Calculated properties

Compound  Symmetry  Functional  Remark  Result  measured
Zr2RuIrSn2  P-4m2  DFT-r2SCAN  -  density 9.22 g/cm³; energy above competing phases 140 meV/atom; cohesive energy 5.81 eV/atom; states at Fermi level 1.51 per eV per atom  -
Al1 Pt1 Ti1  P6$_{3}$/mmc, hexagonal  DFT-r2SCAN  -  density 9.75 g/cm³; energy above competing phases 10 meV/atom; cohesive energy 5.64 eV/atom; states at Fermi level 0.51 per eV per atom  -
Ba2 Mn1 O6 Si1  C2/c, monoclinic  r²SCAN+U  -  computed least direct gap 2.47 eV  -
caesium phosphate (Cs$_{3}$PO$_{4}$)  P2$_{1}$/m, monoclinic  DFT-PBE  -  density 4.48 g/cm³; energy above competing phases 6 meV/atom; cohesive energy 4.39 eV/atom  -
N2 O7 S5  P1, triclinic  r²SCAN+D4  -  energy of formation -0.56 eV per atom  -
Hg3 Na3 Pd2  I-42d, tetragonal  DFT-r2SCAN  -  energy of formation -0.23 eV per atom  -
Fe1 Mn1 O4 Si1  Cmc2$_{1}$, orthorhombic  r²SCAN+U  the magnetic order is undecided  largest atomic moment 4.21 μB; magnetisation 0.62 T; lead of parallel spins over the best other order -14 meV per magnetic atom  -
chromium dioxide (CrO$_{2}$)  P4$_{1}$2$_{1}$2, tetragonal  r²SCAN+U  -  volume 15.2 Å³ per atom  CrO2 (P42/mnm): volume 9.50 Å³/atom (diffraction)
F2 Hg1 Ta3 Ti2  C2/m, monoclinic  r²SCAN+rVV10  the magnetic order is undecided  largest atomic moment 0.09 μB; magnetisation 0.03 T; size of the spin polarisation at Fermi level 0.0 %; lead of parallel spins over the best other order 0.0 meV per magnetic atom  -
Sm1 Te4 Tl5  P-1, triclinic  r²SCAN+rVV10  -  volume 33.4 Å³ per atom  -
Li2 O6 Si1 Te1  Pnn2, orthorhombic  r²SCAN+rVV10  -  volume 9.2 Å³ per atom  -
La2CeO5  R-3m  DFT-r2SCAN  -  net moment 0.00 μB per atom  -